{"compound": "tetragonal strontium nickel tungstate", "space_group": "No. 87", "method": "PET-OMat-S (machine-learned potential)", "remark": "not the ground state", "cell volume per atom [A^3/atom]": 12.8, "experimental value": "volume = 12.22 Å³/atom (diffraction)"}
{"compound": "alpha-tellurium(IV) oxide", "system": "(100) plane strained biaxially by -1.5%", "method": "PET-OMAD-S (machine-learned potential)", "cell volume per atom [A^3/atom]": 14.4, "experimental value": "unstrained TeO2 (P41212): volume = 14.66 Å³/atom (diffraction)"}
{"compound": "CdZnSnO4", "space_group": "Pmma", "system": "+0.8% biaxial strain in the (001) plane", "method": "DFT (PBE)", "cell volume per atom [A^3/atom]": 13.5}
{"compound": "fcc metallic lithium", "system": "(111) plane strained biaxially by +1%", "method": "PET-MAD-S 1.6 (machine-learned potential)", "strain-induced change in total energy [meV per atom]": 0.419, "mean in-plane stress σ_∥ (positive = tensile) [GPa]": 0.329}
{"compound": "Be2C", "space_group": "Fm-3m", "system": "-2.25% uniaxial strain along [111]", "method": "GW (G0W0@PBEsol)", "calculated minimum direct band gap [eV]": 5.106}
{"compound": "cubic ScAuSn", "space_group": "No. 216", "system": "fixed LuAuSn cell", "method": "DFT (PBE)", "mean nearest-neighbor separation [Å]": 2.884, "average distance from the Sc site to its 4 nearest neighbors [Å]": 2.884}
{"compound": "monoclinic In3GaP2As2", "space_group": "No. 8", "system": "(001) plane strained biaxially by +2%", "method": "DFT (PBE)", "cell volume per atom [A^3/atom]": 27.1}
{"compound": "Mo2S3Se", "system": "isolated sheet, uniaxial strain ε_xx = -1.5%, x ∥ shortest lattice vector", "method": "r2SCAN meta-GGA", "transverse in-plane strain ε_trans [%]": 0.377}
{"compound": "cubic perovskite NaMoO3", "method": "DFT (PBEsol)", "E_form [eV/atom]": -2.13}
{"compound": "AuZn2SbO4", "space_group": "P2/m", "method": "RPBE", "E_form [eV/atom]": -0.66}
{"compound": "orthorhombic SnGeSi", "space_group": "No. 25", "system": "-0.75% uniaxial deformation along [001]", "method": "PET-OMAD-S (machine-learned potential)", "cell volume per atom [A^3/atom]": 25.3}
{"compound": "rhombohedral Pt3NiAl4", "space_group": "No. 146", "system": "(0001) plane strained biaxially by -0.5%", "method": "DFT (PBEsol)", "lowest optical phonon frequency at Γ (imaginary shown as negative) [1/cm]": 102.0}
{"compound": "AlAs", "space_group": "F-43m", "system": "on the lattice of AlP", "method": "RPBE+D4", "static dielectric constant κ": 10.2, "experimental value": "unstrained AlAs (F-43m): static permittivity = 10.06 (300 K, derived from the measured refractive index)"}
{"compound": "rhombohedral Fe5NiO8", "space_group": "No. 166", "method": "DFT (PBEsol)", "remark": "not the ground state; doubtful", "total magnetic moment per atom [μ_B/atom]": 1.45}
{"compound": "trigonal Ge7Sn", "space_group": "No. 156", "system": "(0001) plane strained biaxially by -1.5%", "method": "GFN1-xTB (tight binding)", "calculated band-gap energy [eV]": 0.00, "experimental value": "Ge7Sn (alloy, Fd-3m): band gap = 0.44 eV (film, 295 K, micro-photoluminescence peak of the direct band-edge emission)"}
{"compound": "rhombohedral Co2MnFe3O8", "space_group": "No. 166", "method": "PBE+U", "unit-cell edge length a [Å]": 6.017, "c [Å]": 14.81}